According to PET-OMAD-S (machine-learned potential), BiLiSe3 in R-3c has a volume per atom of 24.0 Å3/atom. According to PBEsol, ordered W0.5Mo0.5Co3 in P-6m2 (at p = 10 GPa) has a lattice parameter along the a axis of 4.987 Å, a c lattice constant of 3.993 Å, a theoretical density of 12.23 g cm⁻³, a ⟨dNN⟩ of 2.434 Å, a minimum distance from W to its nearest neighbors of 2.491 Å and a maximum distance from W to its first-shell neighbors of 2.494 Å. According to LDA, ordered Ga0.25Al0.75N in P-43m has a static εr of 8.6. At the r2SCAN level, CdI2-type Br2Fe shows a net magnetic moment μ of 0.00 μB per atom. When it is measured, the saturation moment per atom is 1.416 μB (in a saturating field, 4.2 K, magnetization above the metamagnetic transition at 3.15 T). At the revPBE level, ordered Hf0.6Ti0.4N in R-3m shows an average DOS within approximately ±0.2 eV of the Fermi level of 0.359 states/eV per atom. According to PBE+D4, AgAl2Sr in P4/mmm (remark: doubtful) has a mean carrier speed at the Fermi energy of 7.450 10⁵ m/s. At the GW (G0W0@PBE) level, CsLiOS in P3m1 shows a computed bandgap energy of 2.44 eV. At the SevenNet-l3i5 (machine-learned potential) level, Ga4AsBi3 in Amm2 shows an E_form of -0.02 eV atom⁻¹. At the PBE level, AsO4P in Cmcm (remark: without LO-TO splitting) shows a maximum zone-center phonon frequency (no LO-TO splitting) of 1084 1/cm. According to HSE06@PBE, ordered CdS0.5Se0.5 in R3m (+1% isotropic strain within the (0001) plane) has a computed bandgap energy of 1.53 eV. At the PBE level, AsGaPTl in Pmm2 (+0.75% isotropic strain within the (001) plane) shows a ΔE vs. the undeformed cell of 0.741 meV/atom and a ⟨σ∥⟩ (tension positive) of 0.612 GPa. At the MACE-MPA-0 (machine-learned potential) level, AgInLi2 in F-43m (remark: without LO-TO splitting) shows a maximum zone-center phonon frequency (no LO-TO splitting) of 326 1/cm. At the SevenNet-0 (machine-learned potential) level, Mg6ZnS7 in R-3m shows an E_form of -1.29 eV atom⁻¹. At the LDA level, Co2NiSi6 in P-3m1 (at p = 4 GPa) shows an average DOS within approximately ±0.2 eV of the Fermi level of 0.217 states/eV per atom. According to PBEsol, GeHfO4 in I-4m2 has an E_form of -2.59 eV atom⁻¹. According to PBEsol, Hf2O7SSi2 in Cm has an effective mass of electrons of 1.54 m₀. According to LDA, AlCuO2 in P4mm (in the CuGaO2 lattice) has an average DOS within approximately ±0.2 eV of the Fermi level of 0.312 states/eV per atom and a mean carrier speed at the Fermi energy of 5.048 10⁵ m/s. At the MACE-MPA-0 (machine-learned potential) level, C3Ge2Si3Sn2 in R3m shows an elastic stiffness constant C44 of 7.43 GPa. According to PBE+D3(BJ), InP ([110], [001] shear strain component = +1.2%) has a lowest zone-centre optic mode frequency (negative when imaginary) of 298.3 1/cm. At the r2SCAN level, Ge2Pt6Si in P-6 (-1.6% isotropic strain within the (11-20) plane) shows a computed bandgap energy of 0.00 eV. According to GW (G0W0@PBE), α-SeSn (+2.4% (100) biaxial strain, out-of-plane dimension fixed) has a computed bandgap energy of 1.03 eV. In experiments on unstrained SeSn (orthorhombic, Pnma), the band gap is 0.9 eV. According to PBEsol, ordered InP0.5As0.5 in Pm (Pm site ordering, fraction of unlike pairs = 56%) has a volume per atom of 26.6 Å3/atom. At the rev-vdW-DF2 level, AlAuLu2Se5 in P3m1 shows an E_form of -1.08 eV atom⁻¹. According to PBE, InAlAsSb in Pmm2 (+2.4% biaxial strain in the (001) plane, other dimensions held) has a ⟨dNN⟩ of 2.657 Å, a minimum distance from As to its nearest neighbors of 2.592 Å and a maximum distance from As to its first-shell neighbors of 2.730 Å.